We ran B3LYP on BaDy2CuO5 (space group Pnma) and found that its volume is 14 Å³ per atom. In experiments on it, the volume is 13.73 Å³/atom (diffraction).